First-principles data

Within r²SCAN+rVV10, Co2Fe2Mn(001) (Immm) (6.1 Å thick) is found to have a computed bandgap of 0.00 eV.
ordered PbS0.5Te0.5(11-20) (P3m1) (8.6 Å thick) was studied in HSE06@PBE, where its computed bandgap equals 1.02 eV.
CsI (Fm-3m) was studied in HSE06+D3(BJ), where its computed bandgap equals 4.89 eV. When CsI (Pm-3m) is measured, the band gap is 6.2 eV.
Fe2CsSiAs(100) (I4mm) (7.3 Å thick) was studied in DFT (PBEsol), where its computed bandgap equals 0.00 eV.
Within DFT (r2SCAN), the (11-20) surface of Ti2GaAs3 (P-6m2) (5.4 Å film) is found to have a computed bandgap of 0.00 eV.
Within HSE06@PBE, Cs2SiF6 (Fm-3m) is found to have a computed bandgap of 9.38 eV.
Within PBE0@PBE, Zn2SeTe (R3m) is found to have a computed bandgap of 1.99 eV. Experimentally, ZnSe0.5Te0.5 (alloy, F-43m) has a band gap of 2.12 eV.
Within DFT (PBE), Mn(001) (Fm-3m) (13.8 Å thick) (remark: doubtful) is found to have a computed bandgap of 0.00 eV. As measured, bulk Mn (phase not stated) has a band gap of 0 eV (a metal, no gap).
PtHfS4 (P2/m) was studied in rev-vdW-DF2, where its computed bandgap equals 0.67 eV.
ordered Zn0.75Cd0.25Cl1.5Br0.5 (P3m1) was studied in HSE06@PBE, where its computed bandgap equals 4.30 eV.
Within DFT (r2SCAN), Al2GaB3As6 (Cm) is found to have a computed bandgap of 0.56 eV.
A nanosheet of SnZnI6 was studied in HSE06@PBE, where its computed bandgap equals 1.69 eV.